Relaxed structures from a DFT study of Pb on La's site in La2O3 (Ia-3)

They can include metastable forms and reference structures, such as a clean host or a free molecule. Learned potentials proposed many of the starting structures, and made any amorphous part.

A periodic cell (La63O96Pb, charge +1), relaxed in r2SCAN:
160
Lattice="-11.3787 -11.3787 0 -11.3787 0 -11.3787 0 -11.3787 -11.3787" pbc="T T T"
O -12.863 -12.767 -21.769
O -15.898 -15.47 -21.302
O -18.532 -18.232 -21.166
La -14.547 -17.052 -19.909
La -13.858 -11.4 -19.925
La -17.065 -14.219 -19.583
La -11.345 -8.537 -19.587
O -15.585 -12.529 -18.668
O -18.529 -15.898 -18.642
O -12.54 -12.971 -18.579
O -9.904 -10.209 -18.633
O -18.232 -21.167 -18.531
O -15.897 -18.644 -18.528
O -12.968 -9.924 -18.287
O -21.168 -18.532 -18.232
O -15.484 -15.599 -18.229
La -14.219 -19.584 -17.064
La -17.066 -17.067 -17.067
La -19.91 -14.547 -17.051
La -14.223 -13.894 -17.073
La -11.374 -11.381 -17.072
La -8.529 -8.855 -17.051
La -11.376 -5.691 -17.066
O -15.469 -21.303 -15.898
O -18.643 -18.529 -15.898
O -12.966 -15.609 -15.91
O -9.802 -12.84 -15.913
O -15.48 -9.918 -15.91
O -12.528 -18.669 -15.584
O -18.229 -15.485 -15.599
O -15.911 -12.968 -15.609
O -10.227 -9.803 -15.606
O -12.544 -7.282 -15.613
O -15.599 -18.229 -15.484
O -21.302 -15.898 -15.469
O -9.916 -15.911 -15.48
O -12.841 -12.536 -15.5
O -7.144 -10.214 -15.477
La -11.379 -14.224 -14.554
La -17.05 -19.911 -14.548
La -19.584 -17.066 -14.219
La -13.894 -17.073 -14.224
La -14.555 -11.382 -14.224
La -8.863 -11.377 -14.222
La -3.167 -11.413 -14.22
La -13.899 -5.703 -14.228
La -11.402 -19.929 -13.858
La -17.073 -14.224 -13.894
La -5.702 -14.229 -13.899
La -11.377 -8.533 -13.893
O -9.925 -18.29 -12.969
O -15.609 -15.912 -12.966
O -18.579 -12.539 -12.971
O -7.15 -12.53 -12.955
O -12.843 -10.218 -12.964
O -9.916 -6.842 -12.951
O -12.768 -21.771 -12.861
O -12.546 -4.124 -12.851
O -12.535 -15.501 -12.842
O -10.218 -12.965 -12.842
O -21.771 -12.862 -12.767
O -15.913 -9.802 -12.84
O -4.467 -9.786 -12.832
O -6.843 -7.274 -12.837
O -12.971 -18.58 -12.54
O -18.669 -15.586 -12.528
O -7.281 -15.613 -12.544
O -4.123 -12.851 -12.546
O -15.501 -12.843 -12.535
O -9.791 -9.912 -12.536
O -12.955 -7.151 -12.53
La -11.38 -17.073 -11.374
La -5.69 -17.067 -11.376
La -14.224 -14.556 -11.379
La -19.926 -13.857 -11.4
La -8.532 -13.894 -11.377
La -17.073 -11.373 -11.381
La -11.377 -11.377 -11.376
La -5.685 -11.381 -11.377
La -14.222 -8.864 -11.376
La -2.829 -8.899 -11.353
La -8.53 -8.2 -11.375
La -11.377 -5.685 -11.379
La -5.689 -5.688 -11.374
La -14.218 -3.168 -11.413
La -8.536 -19.587 -11.345
O -9.803 -15.606 -10.226
O -12.965 -12.843 -10.217
O -18.633 -9.904 -10.208
O -7.255 -9.913 -10.218
O -4.087 -7.171 -10.227
O -15.477 -7.144 -10.213
O -9.784 -4.176 -10.216
O -0.984 -9.894 -9.988
O -10.209 -18.633 -9.904
O -15.91 -15.482 -9.916
O -18.287 -12.968 -9.924
O -6.841 -12.953 -9.915
O -12.535 -9.79 -9.91
O -10.219 -7.256 -9.913
O -9.989 -0.985 -9.893
O -12.839 -15.914 -9.803
O -9.912 -12.537 -9.791
O -15.606 -10.228 -9.802
O -4.176 -10.218 -9.785
O -7.146 -6.847 -9.784
O -12.833 -4.467 -9.786
La -11.377 -14.222 -8.861
La -17.05 -8.529 -8.854
La -5.68 -8.533 -8.861
La -11.353 -2.83 -8.897
La -8.856 -17.051 -8.528
La -13.893 -11.377 -8.531
La -8.2 -11.376 -8.529
La -19.587 -11.345 -8.536
La -8.862 -5.681 -8.532
La -3.17 -5.693 -8.537
La -11.375 -8.527 -8.196
La -5.708 -2.846 -8.208
O -15.612 -12.544 -7.281
O -9.913 -10.219 -7.256
O -1.452 -6.858 -7.286
O -12.838 -6.842 -7.272
O -7.157 -4.527 -7.27
O -4.528 -7.27 -7.156
O -10.227 -4.088 -7.17
O -10.214 -15.477 -7.143
O -12.531 -12.955 -7.15
O -6.846 -9.786 -7.146
O -4.112 -4.227 -6.859
O -7.286 -1.452 -6.858
O -7.273 -12.838 -6.843
O -12.952 -9.915 -6.841
O -9.784 -7.145 -6.844
La -14.229 -13.9 -5.703
La -17.066 -11.376 -5.69
La -11.381 -11.376 -5.686
La -5.687 -11.376 -5.689
La -8.532 -8.862 -5.681
La -2.847 -8.209 -5.708
La -11.376 -5.689 -5.686
La -5.689 -5.689 -5.688
La -8.537 -3.17 -5.693
O -9.786 -12.832 -4.468
O -7.27 -7.157 -4.528
O -1.586 -4.225 -4.527
O -10.217 -9.785 -4.177
O -6.86 -4.112 -4.226
O -4.527 -1.587 -4.225
O -12.85 -12.546 -4.124
O -7.171 -10.228 -4.088
O -4.227 -6.86 -4.112
La -11.412 -14.219 -3.168
La -5.693 -8.538 -3.172
La -8.898 -11.354 -2.829
La -8.208 -5.709 -2.846
O -4.225 -4.528 -1.586
O -6.857 -7.287 -1.452
O -9.893 -9.989 -0.984
Pb 0.001 0 0.002

A periodic cell (La63O96Pb, charge -1), relaxed in r2SCAN:
160
Lattice="-11.3787 -11.3787 0 -11.3787 0 -11.3787 0 -11.3787 -11.3787" pbc="T T T"
O -13.049 -12.903 -21.513
O -15.912 -15.49 -21.292
O -18.52 -18.219 -21.161
La -14.55 -17.069 -19.912
La -13.885 -11.366 -19.924
La -17.057 -14.22 -19.582
La -11.384 -8.536 -19.585
O -18.524 -15.907 -18.651
O -15.604 -12.534 -18.643
O -9.91 -10.215 -18.646
O -18.221 -21.163 -18.521
O -15.907 -18.651 -18.523
O -12.527 -12.961 -18.507
O -21.163 -18.519 -18.218
O -15.477 -15.603 -18.224
O -12.952 -9.912 -18.19
La -14.22 -19.582 -17.055
La -17.064 -17.064 -17.063
La -19.914 -14.55 -17.069
La -14.218 -13.886 -17.069
La -11.374 -11.377 -17.072
La -8.537 -8.861 -17.068
O -15.492 -21.292 -15.914
O -18.652 -18.524 -15.908
O -12.959 -15.599 -15.907
O -9.786 -12.845 -15.906
O -15.488 -9.912 -15.906
O -12.533 -18.642 -15.604
O -18.225 -15.477 -15.604
O -15.907 -12.959 -15.601
O -10.217 -9.79 -15.599
O -12.54 -7.274 -15.602
O -15.603 -18.224 -15.477
O -21.293 -15.912 -15.489
O -9.913 -15.906 -15.488
O -12.84 -12.534 -15.472
O -7.156 -10.218 -15.484
La -17.07 -19.914 -14.551
La -11.376 -14.221 -14.554
La -19.582 -17.056 -14.221
La -13.885 -17.068 -14.218
La -14.555 -11.375 -14.222
La -8.863 -11.378 -14.226
La -3.172 -11.373 -14.22
La -13.897 -5.689 -14.22
La -11.366 -19.922 -13.886
La -17.068 -14.217 -13.888
La -5.689 -14.221 -13.896
La -11.38 -8.532 -13.895
O -12.911 -21.501 -13.064
O -15.6 -15.905 -12.962
O -18.507 -12.528 -12.961
O -7.159 -12.542 -12.968
O -12.841 -10.219 -12.962
O -9.913 -6.852 -12.971
O -9.911 -18.188 -12.949
O -21.513 -13.053 -12.901
O -12.535 -15.471 -12.84
O -10.22 -12.961 -12.841
O -15.906 -9.786 -12.845
O -4.568 -9.808 -12.846
O -6.852 -7.269 -12.845
O -12.543 -4.112 -12.847
O -12.96 -18.504 -12.526
O -18.643 -15.603 -12.535
O -7.274 -15.602 -12.539
O -15.473 -12.839 -12.535
O -4.112 -12.849 -12.542
O -9.796 -9.916 -12.539
O -12.967 -7.159 -12.541
La -8.537 -19.584 -11.383
La -17.067 -17.069 -11.381
La -11.378 -17.071 -11.374
La -5.69 -17.067 -11.377
La -14.222 -14.554 -11.375
La -19.921 -13.887 -11.368
La -8.533 -13.895 -11.379
La -17.072 -11.373 -11.379
La -11.379 -11.378 -11.378
La -5.685 -11.384 -11.38
La -14.226 -8.863 -11.378
La -2.834 -8.872 -11.392
La -8.536 -8.204 -11.382
La -11.38 -5.686 -11.383
La -14.22 -3.171 -11.375
Pb -11.371 -0.011 -11.373
O -9.79 -15.598 -10.215
O -12.963 -12.839 -10.22
O -18.645 -9.908 -10.214
O -7.285 -9.918 -10.223
O -15.483 -7.154 -10.217
O -4.116 -7.153 -10.225
O -9.796 -4.251 -10.229
O -10.216 -18.645 -9.908
O -15.909 -15.488 -9.914
O -18.193 -12.951 -9.912
O -6.854 -12.972 -9.913
O -12.539 -9.795 -9.917
O -10.223 -7.285 -9.918
O -12.845 -15.905 -9.786
O -9.918 -12.538 -9.796
O -15.6 -10.216 -9.79
O -4.252 -10.232 -9.796
O -1.256 -9.695 -9.845
O -7.158 -6.85 -9.799
O -12.845 -4.564 -9.806
O -9.854 -1.246 -9.705
La -11.379 -14.225 -8.863
La -17.069 -8.536 -8.86
La -5.69 -8.539 -8.873
La -11.39 -2.837 -8.87
La -8.862 -17.068 -8.536
La -19.586 -11.381 -8.537
La -13.896 -11.379 -8.532
La -8.204 -11.382 -8.536
La -8.871 -5.691 -8.539
La -3.176 -5.7 -8.538
La -11.382 -8.536 -8.203
La -5.689 -2.844 -8.207
O -15.604 -12.54 -7.274
O -9.919 -10.224 -7.285
O -12.844 -6.851 -7.269
O -1.466 -6.842 -7.266
O -7.155 -4.533 -7.281
O -10.218 -15.482 -7.154
O -12.543 -12.967 -7.159
O -6.851 -9.798 -7.159
O -4.533 -7.281 -7.155
O -10.222 -4.115 -7.154
O -7.269 -12.844 -6.851
O -12.972 -9.913 -6.852
O -9.799 -7.158 -6.851
O -4.107 -4.234 -6.851
O -7.268 -1.465 -6.846
La -14.222 -13.896 -5.689
La -11.385 -11.38 -5.685
La -5.688 -11.377 -5.691
La -8.539 -8.872 -5.691
La -2.845 -8.206 -5.688
La -11.379 -5.689 -5.689
La -5.695 -5.695 -5.695
La -0.001 -5.688 -5.689
La -8.537 -3.176 -5.7
La -5.691 -0.001 -5.689
O -9.809 -12.847 -4.564
O -7.282 -7.154 -4.533
O -1.596 -4.236 -4.536
O -10.231 -9.797 -4.253
O -6.849 -4.106 -4.234
O -4.538 -1.596 -4.238
O -12.849 -12.544 -4.112
O -7.154 -10.223 -4.117
O -4.234 -6.849 -4.106
La -11.376 -14.22 -3.17
La -5.702 -8.537 -3.175
La -8.87 -11.389 -2.836
La -8.207 -5.687 -2.844
O -4.236 -4.537 -1.594
O -6.843 -7.265 -1.465
O -9.69 -9.845 -1.258

A periodic cell (La63O96Pb, charge -3), relaxed in r2SCAN:
160
Lattice="-11.3787 -11.3787 0 -11.3787 0 -11.3787 0 -11.3787 -11.3787" pbc="T T T"
Pb -22.333 -22.334 -22.334
O -15.938 -15.518 -21.291
O -13.347 -13.097 -21.2
O -18.522 -18.225 -21.144
La -14.554 -17.073 -19.913
La -13.942 -11.351 -19.897
La -17.031 -14.214 -19.58
La -11.323 -8.583 -19.637
O -18.498 -15.895 -18.644
O -15.618 -12.52 -18.594
O -18.225 -21.144 -18.521
O -15.896 -18.644 -18.499
O -9.883 -10.23 -18.54
O -12.49 -12.959 -18.43
O -21.144 -18.522 -18.225
O -15.461 -15.593 -18.214
O -12.923 -9.905 -18.157
La -17.054 -17.054 -17.054
La -11.379 -17.051 -17.074
La -19.914 -14.553 -17.074
La -14.203 -13.873 -17.05
La -8.531 -8.852 -17.054
La -14.214 -19.58 -17.033
La -17.075 -11.38 -17.049
La -11.37 -11.365 -17.046
O -15.517 -21.291 -15.938
O -18.643 -18.499 -15.895
O -12.953 -15.584 -15.897
O -9.768 -12.848 -15.877
O -15.486 -9.912 -15.909
O -12.521 -18.595 -15.619
O -18.214 -15.461 -15.593
O -15.897 -12.954 -15.584
O -10.198 -9.778 -15.559
O -12.535 -7.283 -15.604
O -15.592 -18.215 -15.462
O -21.292 -15.939 -15.518
O -9.912 -15.91 -15.485
O -7.157 -10.216 -15.476
O -12.834 -12.534 -15.431
La -17.072 -19.914 -14.554
La -11.364 -14.217 -14.544
La -13.873 -17.05 -14.203
La -19.58 -17.032 -14.216
La -14.544 -11.365 -14.217
La -8.855 -11.376 -14.214
La -3.159 -11.362 -14.227
La -13.903 -5.69 -14.228
La -11.353 -19.897 -13.942
La -17.051 -14.203 -13.873
La -5.689 -14.23 -13.902
La -11.374 -8.53 -13.892
O -13.098 -21.2 -13.347
O -21.2 -13.348 -13.096
O -15.585 -15.898 -12.953
O -7.164 -12.556 -12.97
O -18.43 -12.491 -12.959
O -12.828 -10.218 -12.954
O -9.902 -6.858 -12.982
O -9.905 -18.159 -12.923
O -12.545 -4.127 -12.857
O -12.534 -15.432 -12.834
O -10.217 -12.955 -12.827
O -15.877 -9.769 -12.847
O -4.643 -9.826 -12.845
O -6.85 -7.265 -12.845
O -12.97 -7.164 -12.555
O -12.959 -18.429 -12.491
O -18.595 -15.62 -12.521
O -7.282 -15.605 -12.534
O -4.127 -12.859 -12.545
O -15.432 -12.835 -12.533
O -9.789 -9.915 -12.524
La -17.052 -17.076 -11.378
La -11.365 -17.047 -11.37
La -14.217 -14.545 -11.364
La -19.897 -13.944 -11.351
La -8.529 -13.893 -11.373
La -17.047 -11.37 -11.365
La -11.371 -11.371 -11.37
La -5.687 -11.392 -11.38
La -14.215 -8.856 -11.375
La -2.848 -8.854 -11.448
La -8.53 -8.202 -11.382
La -17.08 -5.709 -11.382
La -11.381 -5.688 -11.392
La -14.227 -3.161 -11.361
La -8.583 -19.637 -11.323
O -9.777 -15.56 -10.197
O -12.955 -12.828 -10.217
O -18.541 -9.883 -10.229
O -7.303 -9.921 -10.22
O -15.476 -7.158 -10.216
O -4.124 -7.155 -10.231
O -9.799 -4.303 -10.239
O -10.229 -18.541 -9.883
O -15.91 -15.486 -9.912
O -6.857 -12.982 -9.902
O -18.158 -12.924 -9.905
O -12.525 -9.79 -9.915
O -10.22 -7.304 -9.921
O -12.847 -15.878 -9.769
O -9.915 -12.525 -9.789
O -15.56 -10.199 -9.777
O -4.302 -10.241 -9.797
O -1.407 -9.598 -9.805
O -7.158 -6.851 -9.799
O -12.846 -4.644 -9.826
O -9.806 -1.408 -9.601
La -11.376 -14.215 -8.856
La -17.055 -8.533 -8.851
La -5.693 -8.545 -8.879
La -11.449 -2.848 -8.854
La -19.637 -11.323 -8.583
La -8.851 -17.055 -8.531
La -13.893 -11.375 -8.529
La -8.201 -11.382 -8.53
La -8.88 -5.694 -8.544
La -3.169 -5.708 -8.537
La -11.382 -8.53 -8.201
La -5.7 -2.831 -8.205
O -15.604 -12.536 -7.282
O -9.921 -10.221 -7.304
O -12.845 -6.85 -7.265
O -1.471 -6.833 -7.271
O -7.163 -4.537 -7.285
O -10.216 -15.477 -7.158
O -12.555 -12.97 -7.163
O -6.85 -9.8 -7.157
O -4.536 -7.285 -7.162
O -10.231 -4.124 -7.154
O -7.264 -12.845 -6.851
O -12.982 -9.902 -6.857
O -4.111 -4.241 -6.851
O -9.8 -7.158 -6.85
O -7.271 -1.471 -6.833
La -11.383 -17.081 -5.709
La -14.229 -13.903 -5.689
La -11.392 -11.38 -5.687
La -8.544 -8.879 -5.693
La -2.83 -8.206 -5.7
La -5.695 -5.696 -5.695
La -8.537 -3.169 -5.707
La -5.709 -0.005 -5.702
O -9.826 -12.845 -4.643
O -1.608 -4.254 -4.554
O -7.285 -7.163 -4.536
O -10.24 -9.798 -4.301
O -4.553 -1.608 -4.252
O -6.851 -4.112 -4.24
O -12.858 -12.546 -4.126
O -7.155 -10.231 -4.123
O -4.241 -6.851 -4.111
La -11.362 -14.227 -3.159
La -5.707 -8.537 -3.168
La -8.855 -11.449 -2.847
La -8.205 -5.7 -2.83
O -4.253 -4.554 -1.608
O -6.832 -7.271 -1.47
O -9.601 -9.807 -1.406

A periodic cell (La63O96Pb, charge -2, atomic moments summing to 0.4 μB), relaxed in r2SCAN:
160
Lattice="-11.3787 -11.3787 0 -11.3787 0 -11.3787 0 -11.3787 -11.3787" pbc="T T T"
Pb -22.515 -22.514 -22.515
O -13.157 -12.97 -21.355
O -15.921 -15.497 -21.29
O -18.528 -18.225 -21.157
La -14.557 -17.074 -19.915
La -13.926 -11.363 -19.903
La -17.054 -14.223 -19.58
La -11.357 -8.566 -19.617
O -18.516 -15.906 -18.65
O -15.618 -12.539 -18.619
O -9.902 -10.231 -18.59
O -18.226 -21.157 -18.527
O -15.906 -18.651 -18.516
O -12.517 -12.963 -18.459
O -21.157 -18.528 -18.226
O -15.473 -15.602 -18.219
O -12.937 -9.908 -18.174
La -14.223 -19.58 -17.053
La -17.064 -17.064 -17.064
La -11.379 -17.058 -17.071
La -19.915 -14.557 -17.073
La -14.213 -13.885 -17.056
La -17.072 -11.379 -17.058
La -11.377 -11.373 -17.053
La -8.535 -8.86 -17.065
O -15.497 -21.29 -15.92
O -18.65 -18.516 -15.905
O -12.955 -15.593 -15.902
O -9.778 -12.846 -15.89
O -15.485 -9.911 -15.909
O -12.539 -18.619 -15.618
O -18.218 -15.473 -15.602
O -15.902 -12.955 -15.593
O -10.206 -9.784 -15.579
O -12.535 -7.274 -15.601
O -15.602 -18.218 -15.473
O -21.29 -15.921 -15.496
O -9.911 -15.909 -15.484
O -7.156 -10.219 -15.483
O -12.838 -12.537 -15.448
La -17.073 -19.914 -14.556
La -11.37 -14.219 -14.547
La -19.579 -17.053 -14.222
La -13.885 -17.055 -14.213
La -14.548 -11.37 -14.219
La -8.86 -11.377 -14.219
La -3.15 -11.358 -14.212
La -13.897 -5.681 -14.222
La -11.363 -19.902 -13.926
La -17.055 -14.213 -13.884
La -5.682 -14.221 -13.897
La -11.376 -8.531 -13.892
O -12.97 -21.354 -13.156
O -15.593 -15.902 -12.955
O -21.355 -13.156 -12.97
O -18.459 -12.516 -12.964
O -7.16 -12.548 -12.969
O -12.833 -10.219 -12.957
O -9.907 -6.855 -12.975
O -9.909 -18.174 -12.936
O -12.537 -15.448 -12.838
O -10.219 -12.956 -12.833
O -15.889 -9.777 -12.847
O -4.601 -9.814 -12.85
O -6.847 -7.269 -12.845
O -12.54 -4.112 -12.845
O -12.963 -18.459 -12.517
O -18.618 -15.618 -12.539
O -7.274 -15.601 -12.534
O -15.448 -12.838 -12.537
O -4.112 -12.844 -12.539
O -9.791 -9.915 -12.531
O -12.969 -7.16 -12.55
La -8.566 -19.617 -11.357
La -17.057 -17.071 -11.379
La -11.373 -17.054 -11.377
La -14.219 -14.547 -11.37
La -19.902 -13.926 -11.363
La -8.531 -13.892 -11.377
La -17.054 -11.377 -11.373
La -11.372 -11.372 -11.372
La -5.691 -11.384 -11.381
La -14.217 -8.86 -11.377
La -2.852 -8.85 -11.421
La -8.532 -8.203 -11.382
La -11.381 -5.691 -11.384
La -14.213 -3.15 -11.359
O -9.784 -15.579 -10.206
O -12.956 -12.834 -10.219
O -18.591 -9.901 -10.231
O -7.297 -9.919 -10.221
O -15.483 -7.157 -10.22
O -4.122 -7.145 -10.218
O -9.798 -4.288 -10.236
O -10.231 -18.59 -9.901
O -15.909 -15.485 -9.911
O -6.855 -12.976 -9.908
O -18.174 -12.936 -9.909
O -12.53 -9.792 -9.915
O -10.221 -7.298 -9.919
O -12.846 -15.889 -9.778
O -9.915 -12.531 -9.792
O -15.579 -10.207 -9.784
O -4.288 -10.236 -9.797
O -1.362 -9.649 -9.826
O -7.157 -6.85 -9.799
O -12.85 -4.601 -9.815
O -9.826 -1.362 -9.65
La -11.376 -14.219 -8.86
La -17.065 -8.535 -8.86
La -5.693 -8.542 -8.872
La -11.421 -2.851 -8.85
La -19.617 -11.357 -8.566
La -8.86 -17.065 -8.535
La -13.892 -11.377 -8.531
La -8.202 -11.382 -8.532
La -8.873 -5.694 -8.542
La -3.17 -5.7 -8.533
La -11.382 -8.532 -8.202
La -5.691 -2.834 -8.203
O -15.601 -12.535 -7.274
O -9.919 -10.221 -7.298
O -12.845 -6.847 -7.27
O -1.46 -6.846 -7.274
O -7.155 -4.533 -7.281
O -10.22 -15.483 -7.156
O -12.548 -12.969 -7.16
O -6.85 -9.799 -7.157
O -4.533 -7.28 -7.155
O -10.218 -4.123 -7.145
O -12.976 -9.907 -6.855
O -7.27 -12.845 -6.848
O -9.8 -7.157 -6.85
O -4.104 -4.234 -6.847
O -7.273 -1.46 -6.846
La -14.221 -13.897 -5.682
La -11.384 -11.381 -5.691
La -8.542 -8.872 -5.693
La -2.835 -8.203 -5.691
La -5.691 -5.691 -5.691
La -0.001 -5.696 -5.697
La -8.533 -3.17 -5.7
La -5.697 -0.001 -5.696
O -9.814 -12.85 -4.601
O -7.281 -7.155 -4.533
O -1.594 -4.239 -4.539
O -10.236 -9.797 -4.288
O -6.846 -4.104 -4.234
O -4.539 -1.594 -4.239
O -12.845 -12.539 -4.112
O -7.145 -10.218 -4.123
O -4.234 -6.847 -4.104
La -11.359 -14.212 -3.15
La -5.7 -8.533 -3.17
La -8.85 -11.421 -2.852
La -8.203 -5.69 -2.834
O -4.239 -4.539 -1.595
O -6.846 -7.273 -1.461
O -9.649 -9.826 -1.362
La -5.695 -5.698 -0.002

A periodic cell (La63O96Pb, atomic moments summing to 0.9 μB), relaxed in r2SCAN:
160
Lattice="-11.3787 -11.3787 0 -11.3787 0 -11.3787 0 -11.3787 -11.3787" pbc="T T T"
O -12.968 -12.836 -21.629
O -15.905 -15.479 -21.299
O -18.528 -18.222 -21.166
La -14.551 -17.063 -19.913
La -13.875 -11.38 -19.922
La -17.064 -14.221 -19.583
La -11.362 -8.537 -19.586
O -15.597 -12.531 -18.657
O -18.527 -15.903 -18.648
O -9.908 -10.212 -18.639
O -18.224 -21.165 -18.527
O -15.903 -18.648 -18.527
O -12.536 -12.964 -18.545
O -21.168 -18.526 -18.223
O -15.48 -15.6 -18.227
O -12.959 -9.917 -18.237
La -14.221 -19.584 -17.064
La -17.065 -17.065 -17.066
La -19.913 -14.549 -17.063
La -14.221 -13.888 -17.07
La -11.375 -11.379 -17.071
La -8.53 -8.859 -17.061
O -15.48 -21.299 -15.905
O -18.649 -18.526 -15.904
O -12.965 -15.604 -15.909
O -9.793 -12.842 -15.91
O -15.487 -9.915 -15.91
O -12.533 -18.656 -15.596
O -18.227 -15.479 -15.602
O -15.909 -12.964 -15.605
O -10.221 -9.795 -15.604
O -12.54 -7.277 -15.608
O -15.601 -18.227 -15.48
O -21.3 -15.904 -15.48
O -9.917 -15.909 -15.487
O -12.841 -12.534 -15.486
O -7.151 -10.217 -15.48
La -17.064 -19.912 -14.551
La -11.377 -14.222 -14.557
La -19.584 -17.062 -14.222
La -13.89 -17.07 -14.22
La -14.556 -11.377 -14.224
La -8.865 -11.377 -14.223
La -3.173 -11.397 -14.221
La -13.898 -5.696 -14.228
La -11.382 -19.922 -13.873
La -17.071 -14.219 -13.89
La -5.697 -14.228 -13.898
La -11.38 -8.535 -13.894
O -12.84 -21.626 -12.969
O -9.918 -18.235 -12.959
O -15.606 -15.907 -12.965
O -18.545 -12.533 -12.964
O -7.155 -12.537 -12.963
O -12.843 -10.22 -12.964
O -9.916 -6.847 -12.964
O -12.545 -4.118 -12.85
O -12.536 -15.484 -12.841
O -21.628 -12.968 -12.839
O -10.222 -12.963 -12.843
O -15.91 -9.793 -12.843
O -4.522 -9.799 -12.84
O -6.848 -7.27 -12.842
O -12.965 -18.543 -12.534
O -18.659 -15.595 -12.533
O -7.279 -15.607 -12.54
O -4.12 -12.85 -12.545
O -15.486 -12.84 -12.536
O -9.794 -9.914 -12.537
O -12.962 -7.154 -12.538
La -8.538 -19.585 -11.362
La -11.38 -17.07 -11.375
La -14.224 -14.555 -11.377
La -19.923 -13.874 -11.382
La -8.536 -13.892 -11.38
La -17.071 -11.374 -11.38
La -11.379 -11.378 -11.379
La -5.687 -11.383 -11.379
La -14.223 -8.864 -11.379
La -2.837 -8.883 -11.376
La -8.535 -8.201 -11.381
La -11.379 -5.686 -11.383
La -5.691 -5.688 -11.38
La -14.221 -3.171 -11.397
O -9.796 -15.602 -10.22
O -12.964 -12.842 -10.221
O -18.639 -9.907 -10.213
O -7.273 -9.916 -10.223
O -4.102 -7.16 -10.226
O -15.48 -7.15 -10.219
O -9.794 -4.212 -10.223
O -10.214 -18.638 -9.907
O -15.911 -15.485 -9.917
O -18.239 -12.958 -9.919
O -6.849 -12.964 -9.915
O -12.537 -9.793 -9.916
O -1.132 -9.788 -9.918
O -10.223 -7.272 -9.917
O -12.843 -15.908 -9.794
O -9.915 -12.535 -9.795
O -15.604 -10.219 -9.796
O -4.214 -10.223 -9.793
O -7.154 -6.848 -9.793
O -12.84 -4.519 -9.799
O -9.919 -1.131 -9.788
La -11.378 -14.222 -8.865
La -17.062 -8.529 -8.86
La -5.688 -8.537 -8.869
La -11.376 -2.835 -8.883
La -8.861 -17.061 -8.529
La -19.586 -11.36 -8.537
La -13.894 -11.379 -8.536
La -8.202 -11.379 -8.535
La -8.869 -5.687 -8.538
La -3.175 -5.694 -8.537
La -11.381 -8.534 -8.203
La -5.696 -2.844 -8.209
O -15.609 -12.539 -7.279
O -9.917 -10.222 -7.273
O -1.46 -6.852 -7.279
O -12.842 -6.847 -7.273
O -7.157 -4.53 -7.278
O -10.218 -15.478 -7.15
O -12.538 -12.961 -7.155
O -6.85 -9.791 -7.153
O -4.531 -7.278 -7.157
O -10.226 -4.099 -7.162
O -4.111 -4.23 -6.855
O -7.279 -1.459 -6.854
O -7.272 -12.84 -6.848
O -12.965 -9.915 -6.849
O -9.794 -7.152 -6.85
La -14.23 -13.897 -5.698
La -11.384 -11.378 -5.687
La -5.691 -11.377 -5.69
La -8.539 -8.868 -5.688
La -2.845 -8.207 -5.694
La -11.38 -5.688 -5.69
La -5.692 -5.692 -5.693
La -0.002 -5.688 -5.69
La -8.536 -3.175 -5.695
La -5.691 0.001 -5.69
O -9.799 -12.839 -4.521
O -7.278 -7.156 -4.531
O -1.592 -4.23 -4.535
O -10.224 -9.793 -4.214
O -6.854 -4.11 -4.232
O -4.537 -1.591 -4.232
O -12.851 -12.544 -4.12
O -7.162 -10.224 -4.101
O -4.231 -6.854 -4.11
La -11.398 -14.219 -3.172
La -5.695 -8.535 -3.175
La -8.884 -11.374 -2.836
La -8.209 -5.694 -2.846
O -4.231 -4.535 -1.591
O -6.853 -7.277 -1.459
O -9.786 -9.916 -1.134
La -5.691 -5.689 0
Pb 0.001 0 0.001

A periodic cell (La31O48Pb, charge -3), relaxed in r2SCAN with forces of up to 0.16 eV/Å left:
80
Lattice="0 0 -11.3787 0 11.3787 0 11.3787 0 0" pbc="T T T"
La 8.595 8.29 -11.375
Pb 0.037 0.044 -11.337
La 2.872 8.818 -11.336
O 4.132 1.473 -10.239
O 7.242 4.243 -10.225
O 1.598 7.075 -10.227
O 1.141 4.133 -9.907
O 6.838 7.27 -9.918
O 4.587 9.811 -9.902
O 9.577 9.791 -9.895
O 7.074 1.156 -9.78
O 9.893 1.793 -9.801
O 4.213 4.526 -9.789
O 9.901 6.79 -9.81
O 1.583 9.891 -9.578
La 5.668 2.838 -8.874
La 11.327 8.506 -8.818
La 3.081 0.003 -8.603
La 8.205 5.676 -8.553
La 8.812 0.042 -8.509
La 2.507 5.671 -8.543
La 0.001 2.776 -8.299
La 5.702 8.552 -8.208
O 9.916 4.537 -7.279
O 4.238 6.847 -7.283
O 1.47 1.142 -7.25
O 4.523 1.59 -7.168
O 7.13 10.225 -7.239
O 6.844 4.099 -7.146
O 1.154 7.24 -7.139
O 10.222 9.78 -7.073
O 1.591 4.211 -6.857
O 9.806 1.475 -6.796
O 7.28 7.141 -6.848
O 4.101 9.914 -6.842
La -0.001 0 -5.688
La 5.682 0.004 -5.691
La 2.836 2.503 -5.712
La 8.548 3.173 -5.686
La 0.001 5.687 -5.697
La 5.686 5.688 -5.689
La 2.825 8.201 -5.705
La 8.539 8.869 -5.67
O 1.568 9.897 -4.594
O 7.275 1.462 -4.543
O 4.091 4.235 -4.535
O 9.787 7.16 -4.533
O 1.152 1.599 -4.305
O 10.22 4.138 -4.25
O 4.53 7.283 -4.238
O 6.849 9.791 -4.218
O 4.24 1.155 -4.137
O 7.143 4.533 -4.1
O 1.461 6.836 -4.108
O 9.903 10.232 -4.125
La 5.675 2.829 -3.182
La 0.001 8.593 -3.094
La 2.557 11.326 -2.877
La 8.289 0.006 -2.786
La 3.174 5.701 -2.829
La 8.87 5.711 -2.838
La 0.044 2.875 -2.567
La 5.708 8.541 -2.508
O 9.792 1.486 -1.805
O 1.476 4.587 -1.574
O 7.16 6.85 -1.589
O 1.486 9.569 -1.594
O 4.304 10.226 -1.602
O 1.801 1.586 -1.492
O 6.788 1.571 -1.485
O 4.537 4.101 -1.468
O 10.229 7.258 -1.476
O 9.775 4.303 -1.156
O 4.136 7.134 -1.157
O 7.259 9.904 -1.151
La 8.502 2.557 -0.052
La 2.777 3.085 0.001
La 5.685 5.684 -0.004
La 11.376 5.692 -0.007
La 5.693 11.375 -0.004
